First-principles data

CaGeF₆ (R3̄), fixed SrGeF₆ cell
functional: r2SCAN
static dielectric constant: 5

LaCuO₃ (R3̄c), under uniaxial strain of -1.2% in the [112̄0] direction
functional: MACE-MPA-0 (machine-learned potential)
energy relative to the unstrained cell: 0.773 meV/atom
uniaxial stress, positive in tension: -1.720 GPa

HfNiCuSi₂ (I4̄m2)
functional: SevenNet-0 (machine-learned potential)
volume: 14 Å³/atom

Fr2Na3Br2Cl3 (Cm)
functional: PET-MAD-S 1.6 (machine-learned potential)
formation energy: -2.0 eV/atom

B3PAsSb (Cm)
functional: PBEsol
remark: doubtful
static dielectric constant: 11

Co₂Ni₃Ag (P4/mmm), ε_biax = +1.5% in the (001) plane, all other strains zero
functional: PBEsol
density of states within about 0.2 eV of the Fermi level: 1.085 states/eV per atom
spin polarisation near the Fermi level: -72.21 %
largest spin moment on one atom: 1.780 μB
energy relative to the unstrained cell: 6.858 meV/atom
mean in-plane stress, positive in tension: 6.009 GPa

BiSeBr (P63mc)
functional: DD-RSH-CAM
calculated smallest direct gap: 2.232 eV
measured: BiSeBr (Pnma): smallest direct gap = 1.54 eV (film, room-temperature photoluminescence peak)

Sn₃InO (Pm3̄m), biaxially strained by -1% in the (001) plane
functional: LDA
remark: without LO-TO splitting
highest zone-center phonon frequency: 98 cm-1

CdSiP2 (I-42d), +2.4% uniaxial strain along [110]
functional: RS-DDH
calculated smallest direct gap: 1.777 eV
measured: unstrained CdSiP2 (I-42d): smallest direct gap = 2.71 eV (300 K, reflectance spectra)

NbPd₂Al (P4/mmm), at p = 2 GPa
functional: MACE-MPA-0 (machine-learned potential)
volume: 15 Å³/atom

Pd4Mg3In5 (P-43m)
functional: r2SCAN
remark: without LO-TO splitting
highest zone-center phonon frequency: 224 cm-1

SeOF2 (P21/m)
functional: LDA
volume: 14 Å³/atom
measured: SeOF2 (Pca21): volume = 16.44 Å³/atom (diffraction)

V₂MoFe (F4̄3m)
functional: MACE-MPA-0 (machine-learned potential)
remark: without LO-TO splitting
highest zone-center phonon frequency: 242 cm-1

Sc₂HfN (Immm), biaxially strained by -1.2% in the (001) plane
functional: r2SCAN
longest distance from N to its first shell of neighbours: 2.238 Å
strain normal to the (001) plane: 0.732 %

MgPbHg₂S₄ (I4̄2m)
functional: r2SCAN
remark: without LO-TO splitting
highest zone-center phonon frequency: 328 cm-1

N₂SeS₂O₂ (C2/c), at p = 1 GPa
functional: PET-OMat-S+D3(BJ) (machine-learned potential)
remark: without LO-TO splitting
highest zone-center phonon frequency: 1116 cm-1

Na₃NbSe₄ (I4̄3m)
functional: PET-OMat-S (machine-learned potential)
remark: without LO-TO splitting
highest zone-center phonon frequency: 286 cm-1

pirquitasite (Ag₂ZnSnS₄) (I4̄)
functional: HSE06
volume: 23 Å³/atom

CsLi₂SbBr₆ (R3̄)
functional: optB88-vdW
lowest optical phonon at the zone centre (negative if imaginary): 33.49 cm⁻¹

Pb₃Nb₂O₈ (R3̄m)
functional: r2SCAN+rVV10
formation energy: -2.1 eV/atom

GaAl₄N₂P₃ (I4̄m2), ε_biax = +1.6% in the (001) plane, all other strains zero
functional: LDA
energy relative to the unstrained cell: 6.660 meV/atom
mean in-plane stress, positive in tension: 4.277 GPa

ordered Al₀.₅Sc₀.₅N (C2/m), biaxially strained by +3% in the (100) plane
functional: r2SCAN-L
calculated band gap: 1.0 eV

Pt₄Pd₃Au₅ (Cm)
functional: EAM (force field)
transverse speed of sound in a polycrystal: 1.466 km/s
elastic Debye temperature: 197.4 K

CdGa4P4Se (R3m)
functional: HSE06
calculated band gap: 2.2 eV

PtCuAl₄ (R3̄m)
functional: PBEsol
remark: without LO-TO splitting
highest zone-center phonon frequency: 299 cm-1

BaMg₂Zn₂ (C2/m)
functional: MACE-MPA-0 (machine-learned potential)
bulk modulus: 28 GPa

Ta₂BeCo₃ (R3̄m), fixed Ta₂BeNb₃ cell
functional: PBEsol+SOC
calculated band gap: 0.0 eV

Hf3N4 (R-3m)
functional: r2SCAN
remark: doubtful
lattice constant c: 25.24 Å

Zr4TeSe3 (I4mm)
functional: rVV10
formation energy: -1.1 eV/atom

WGe₅C₆ (C222)
functional: r2SCAN
lattice constant a: 4.604 Å
lattice constant b: 13.98 Å
lattice constant c: 4.615 Å
density: 6.922 g/cm³
mean distance to the nearest neighbour: 1.999 Å
shortest distance from Ge to its first shell of neighbours: 1.990 Å

CsPbBiBr₆ (P312)
functional: PET-MAD-S 1.6 (machine-learned potential)
elastic constant C44: 5.39 GPa
Poisson's ratio (Hill average): 0.383
longitudinal speed of sound in a polycrystal: 1.807 km/s
transverse speed of sound in a polycrystal: 0.786 km/s
elastic Debye temperature: 74.34 K

CoPt3 (Pm-3m), +3% biaxial strain in the (001) plane, other dimensions held
functional: r2SCAN
mean distance to the nearest neighbour: 2.778 Å
shortest distance from Co to its first shell of neighbours: 2.778 Å
longest distance from Co to its first shell of neighbours: 2.819 Å